Simulation summary

trigonal LuIn2GaN4 (lutetium indium gallium nitride) (P3m1) by PET-MAD-S 1.6 (machine-learned potential) (remark: without LO-TO splitting) -> highest-frequency Γ mode without LO–TO splitting 653 1/cm
monoclinic ordered BBr0.5I2.5 (Pm), P = 2 GPa by r2SCAN+D3(BJ) (remark: without LO-TO splitting) -> highest-frequency Γ mode without LO–TO splitting 755 1/cm
A15 Nb3Sb by r2SCAN (remark: without LO-TO splitting) -> highest-frequency Γ mode without LO–TO splitting 243 1/cm; vs measured: highest zone-centre phonon = 264.6 cm⁻¹ (single crystal, 33 K, Raman scattering)
rhombohedral In3GaAlN5 (indium gallium aluminum nitride) (R3m) by PET-MAD-S 1.6 (machine-learned potential) (remark: without LO-TO splitting) -> highest-frequency Γ mode without LO–TO splitting 779 1/cm
V5Al (Cmmm), at 5 GPa by PBEsol (remark: without LO-TO splitting) -> highest-frequency Γ mode without LO–TO splitting 406 1/cm
cubic HfRhAs (hafnium rhodium arsenide) (F-43m), in the unit cell of TiRhAs by PBEsol (remark: without LO-TO splitting) -> highest-frequency Γ mode without LO–TO splitting 258 1/cm
gamma′-Co3Ti by MACE-MPA-0 (machine-learned potential) (remark: without LO-TO splitting) -> highest-frequency Γ mode without LO–TO splitting 282 1/cm
tetragonal ordered AlP0.8Sb0.2 (I-4) by PBEsol (remark: without LO-TO splitting) -> highest-frequency Γ mode without LO–TO splitting 425 1/cm
zinc-blende CdSe (F-43m), -1.6% uniaxial strain along [111] by r2SCAN (remark: without LO-TO splitting) -> highest-frequency Γ mode without LO–TO splitting 166 1/cm; vs measured: unstrained CdSe (zincblende, F-43m): zone-centre TO phonon = 169 cm⁻¹ (300 K)
Ge5S2Se2Te (R3m) by PET-MAD-S 1.6 (machine-learned potential) (remark: without LO-TO splitting) -> highest-frequency Γ mode without LO–TO splitting 271 1/cm
Cr3Si-type PtTi3, (111)-plane biaxial strain: +2%, cell clamped out of plane by HSE06 (remark: without LO-TO splitting) -> highest-frequency Γ mode without LO–TO splitting 293 1/cm
smithsonite (CO3Zn), P = 1.5 GPa by r2SCAN (remark: without LO-TO splitting) -> highest-frequency Γ mode without LO–TO splitting 1424 1/cm; vs measured: CO3Zn (R-3c) at ambient pressure: highest zone-centre phonon = 1408 cm⁻¹ (powder, Raman)
tetragonal F4LuS4Sc3 (I4mm), +0.75% equibiaxial strain in (110) by r2SCAN (remark: without LO-TO splitting) -> highest-frequency Γ mode without LO–TO splitting 427 1/cm
rhombohedral PdTe (palladium telluride) (R3m) by r2SCAN (remark: without LO-TO splitting) -> highest-frequency Γ mode without LO–TO splitting 190 1/cm
Mo3Cu (P2/m), on the lattice of Mo3Ag by HSE12s (remark: without LO-TO splitting) -> highest-frequency Γ mode without LO–TO splitting 213 1/cm
hexagonal TiPdGe (titanium palladium germanide) (P-62m), +1.2% equibiaxial strain in (0001) by SevenNet-0 (machine-learned potential) (remark: without LO-TO splitting) -> highest-frequency Γ mode without LO–TO splitting 228 1/cm